Computed values

Formula  Space group  Functional  Result  lab value
Cs2AgP  Cmcm  HSE06  calculated E_g^dir 1.58 eV; calculated band-gap energy (incl. SOC) 1.57 eV  -
Fe2(SeO4)3  P21/c  HSE06  calculated E_g^dir 3.91 eV  -
Rb2KSbF6  R3  HSE06  calculated E_g^dir 5.92 eV; calculated band-gap energy (incl. SOC) 5.85 eV; calculated SOC-corrected minimum direct gap 5.87 eV  -
Ba2PdOsO6  C2/m, #12  HSE06  calculated E_g^dir 1.23 eV  -
PdSCl2  P-1, #2  HSE06  calculated E_g^dir 2.62 eV; calculated band-gap energy (incl. SOC) 2.54 eV  -
benitoite-type BaTiGe3O9  -  HSE06  calculated E_g^dir 5.12 eV; calculated band-gap energy (incl. SOC) 5.01 eV  -
calcium manganate (CaMnO3)  Imma, #74  HSE06  calculated E_g^dir 2.39 eV  CaMnO3 (Pnma): band gap 1.55 eV (onset of optical conductivity)
Li2NpMo2O10  P-1, #2  HSE06  calculated E_g^dir 3.85 eV  -
Ag2CuTaTe4  P-42m, #111  HSE06  calculated E_g^dir 2.23 eV; calculated band-gap energy (incl. SOC) 1.65 eV; calculated SOC-corrected minimum direct gap 2.20 eV  -
CaMn(SeO4)2  R-3  HSE06  calculated E_g^dir 4.12 eV  -
FrTl(SeO4)2  R-3, #148  HSE06  calculated E_g^dir 3.97 eV; calculated band-gap energy (incl. SOC) 3.77 eV; calculated SOC-corrected minimum direct gap 3.90 eV  -
Tl2SnTe5  I4/mcm, #140  HSE06  calculated E_g^dir 0.31 eV; calculated band-gap energy (incl. SOC) 0.20 eV; calculated SOC-corrected minimum direct gap 0.23 eV  Tl2SnTe5 (phase not stated): band gap 0.25 eV (Seebeck curve shape)